- α-NiS (P6$_3$/mmc, No. 194): PBE (remark: without LO-TO splitting) highest optical phonon frequency at Γ 273 cm⁻¹ [measured: NiS (R3m): highest zone-centre phonon 370 cm⁻¹ (Raman)]
- CaF2-type CoSi$_2$: r²SCAN (remark: without LO-TO splitting) highest optical phonon frequency at Γ 351 cm⁻¹
- InSbSeTe2, sheet, on the lattice of BiSbSeTe2: PBE (remark: without LO-TO splitting) highest optical phonon frequency at Γ 174 cm⁻¹
- niccolite (NiAs), -0.8% equibiaxial strain in (0001): SevenNet-0 (machine-learned potential) (remark: without LO-TO splitting) highest optical phonon frequency at Γ 191 cm⁻¹
- zinc tin oxide (ZnSnO$_3$) (Cm, No. 8): SevenNet-l3i5 (machine-learned potential) (remark: without LO-TO splitting) highest optical phonon frequency at Γ 644 cm⁻¹
- wurtzite AlSb (P63mc): WC (remark: without LO-TO splitting) highest optical phonon frequency at Γ 323 cm⁻¹ [measured: AlSb (F-43m): highest zone-centre phonon 319 cm⁻¹ (infrared reststrahlen reflectivity)]
- polar orthorhombic ZrO$_2$, -0.5% equibiaxial strain in (001): PBEsol (remark: without LO-TO splitting) highest optical phonon frequency at Γ 718 cm⁻¹ [measured: unstrained ZrO2 (monoclinic, P21/c): highest zone-centre phonon 757 cm⁻¹ (highest Raman-active mode, Raman spectroscopy)]
- ZnAl2 (P-3m1), -2% biaxial strain in the (0001) plane: PET-OMAD-S (machine-learned potential) (remark: without LO-TO splitting) highest optical phonon frequency at Γ 272 cm⁻¹